{"compound": "Ru4Mo3", "space_group": "I4/mmm", "method": "r2SCAN", "density [g/cm³]": 11.03, "mean distance to the nearest neighbour [Å]": 2.587, "lattice constant a [Å]": 3.150, "lattice constant c [Å]": 21.01, "mean distance from the Ru site to its 8 nearest neighbours [Å]": 2.713}
{"compound": "CaB6", "space_group": "Pm-3m", "method": "LDA", "volume [Å³/atom]": 9.8, "expt.": "volume = 10.17 Å³/atom (diffraction)"}
{"compound": "SrPbOSe2", "space_group": "Pnma", "method": "PBEsol", "volume [Å³/atom]": 23.6}
{"compound": "Ta5W3", "space_group": "R32", "system": "+2% [0001] uniaxial strain, lateral dimensions fixed", "method": "EAM (force field)", "energy relative to the unstrained cell [meV/atom]": 6.451, "uniaxial stress, positive in tension [GPa]": 5.842}